Task: estimate the GFN1-xTB (tight binding) result for orthorhombic Mo3WS8 [Imm2, orthorhombic] (+0.5% strain applied along the [100] axis) (remark: doubtful: it relaxed to a cell whose proportions differ from the given one's by over 8%).
Answer: theoretical smallest direct gap 1.226 eV

Q: What does GW (G0W0@PBE) give for h-boron nitride [P63/mmc, hexagonal] (at a pressure of 1.5 GPa)?
A: The theoretical smallest direct gap is 4.848 eV.
In the lab, BN (hexagonal (h-BN), P63/mmc) shows a smallest direct gap of 6.45 eV (film, doped, 300 K, photocurrent excitation spectroscopy).